BEEF-vdW gives W₄Si₃Ge₅ [Imm2] (pressure: 15 GPa) an atomic volume of 13.8 Å³/atom.

HSE06 hybrid DFT predicts that Al₆P₅As [P4̄m2] (uniaxially strained by +1.6% along [001], zero transverse strain) has a calculated direct band gap of 2.265 eV.

r2SCAN+rVV10 gives SnH₄ [C2/c] (pressure: 8 GPa) an atomic volume of 9.5 Å³/atom.

r2SCAN meta-GGA predicts that HgZn3STe3 [R3m] has a unit cell dimension a of 4.276 Å, a unit cell dimension c of 42.20 Å, a ρ_calc of 6.051 g/cc and a ⟨d_NN⟩ of 2.561 Å.

When unstrained Bi2Te2S (R-3m) is measured, the band gap is 0.22 eV (polycrystal, from the Seebeck coefficient against temperature). DFT-LDA gives tetradymite (Bi2Te2S) [R-3m] (-1% uniaxial strain along [11-20]) a calculated band gap of 0.28 eV.

HSE06 hybrid DFT predicts that PtSn [P63/mmc] (on the lattice of TiSn) has a lowest ω_opt(Γ) (< 0 if imaginary) of 44.35 cm-1.

DFT (PBEsol) predicts that Sr₂HfSe₄ [I4/mmm] (remark: without LO-TO splitting) has a highest phonon wavenumber at q = 0 (without LO–TO splitting) of 261 cm-1.

HSE06+D3(BJ) gives ScTeBr [C2/m] a calculated band gap of 1.84 eV.

v2-sregTM gives TlInCl3 [R3] (+0.75% biaxial strain in the (0001) plane) a calculated direct band gap of 2.394 eV.

LDA (VWN) gives NbMo₃Pd₈ [C2/m] a density of electronic states g(E) within roughly 0.4 eV on either side of the Fermi level of 0.630 states/eV per atom.

DD-PBE0 gives Ag₃SnF₇ [Cm] (pressure: 4 GPa) a calculated direct band gap of 3.956 eV.

HSE06 hybrid DFT gives K2Ag4BiAs [Pmm2] a formation energy of -0.19 eV/atom.